Task: estimate the r2SCAN meta-GGA result for B2 WMo (started as P4/mmm).
Answer: volume 16 Å³/atom

Q: What does PET-MAD-S 1.6 (machine-learned potential) give for Sc2GaN3 [P-3m1] (-1.2% biaxial strain in the (0001) plane)?
A: The volume is 10 Å³/atom.

Q: What does DFT (PBEsol) give for the Fe-Co-Pd compound Fe4Co5Pd [Cmmm]?
A: The volume is 11 Å³/atom.

Q: What does DFT (PBE) give for HCdSCl [P63mc]?
A: The volume is 22 Å³/atom.

Q: What does DFT-LDA give for 1T-platinum disulfide?
A: The volume is 16 Å³/atom.
In the lab, PtS2 (P-3m1) shows a volume of 18.26 Å³/atom (diffraction).

Task: estimate the SevenNet-0+D3(BJ) (machine-learned potential) result for HfZrSi2O8 [I-4].
Answer: volume 10 Å³/atom

Task: estimate the DFT (PBE) result for CoNiGeSi [Pmn21] (-2.25% uniaxial strain along [100]).
Answer: volume 13 Å³/atom

Q: What does PET-MAD-S 1.6 (machine-learned potential) give for Cu6SnGe (copper tin germanide) [Pmm2] (+0.8% uniaxial strain along [010])?
A: The volume is 13 Å³/atom.

Q: What does DFT (PBEsol) give for Si2CGe [Pmn21]?
A: The volume is 15 Å³/atom.

Task: estimate the PBE+D3(BJ) result for Hf4ZrSe10 [P-3m1] (-1.2% biaxial strain in the (0001) plane).
Answer: volume 24 Å³/atom

Q: What does DFT (PBE) give for Pt6GaSb [P4/mmm]?
A: The volume is 16 Å³/atom.

Q: What does PET-OMAD-S (machine-learned potential) give for LaAl2B (lanthanum aluminum boride) [P6222] (+1% uniaxial strain along [11-20])?
A: The volume is 18 Å³/atom.

Task: estimate the DFT (PBE) result for TaNb2C3 (tantalum niobium carbide) [P-3m1].
Answer: volume 11 Å³/atom

Q: What does EAM (force field) give for the Co-Ag-Cu compound CoAg2Cu [Pmm2]?
A: The volume is 15 Å³/atom.

Task: estimate the DFT (PBEsol) result for ScGaN2 (scandium gallium nitride) [Imma].
Answer: volume 10 Å³/atom

Q: What does rev-vdW-DF2 give for HfSn2S6 (hafnium tin sulfide) [C2/m]?
A: The volume is 23 Å³/atom.

Task: estimate the SevenNet-0 (machine-learned potential) result for Sc2InGaO6 [P-3m1] (-1% biaxial strain in the (0001) plane).
Answer: volume 12 Å³/atom

Task: estimate the rSCAN result for the Ta-Ru-Co compound TaRu2Co [P4/mmm].
Answer: volume 14 Å³/atom

Q: What does DFT (PBEsol) give for CdZnO2 (cadmium zinc oxide) [P-4m2] (+1.5% uniaxial strain along [100])?
A: The volume is 14 Å³/atom.

Q: What does DFT (PBEsol) give for CoIn3 [P42/mnm] (-1.5% biaxial strain in the (001) plane)?
A: The volume is 20 Å³/atom.
In experiments on unstrained CoIn3 (P42/mnm), the volume is 20.68 Å³/atom (diffraction).

Q: What does DFT (PBEsol) give for AlSbP2Cl2 [P2/m]?
A: The volume is 22 Å³/atom.

Q: What does MACE-MPA-0 (machine-learned potential) give for the Ni-Ga-Bi compound Ni2GaBi [Pmn21]?
A: The volume is 16 Å³/atom.

Task: estimate the DFT (PBEsol) result for PtGeSTe [R3m].
Answer: volume 20 Å³/atom

Task: estimate the DFT (PBEsol) result for HfTi3Se5O3 [Pmm2].
Answer: volume 19 Å³/atom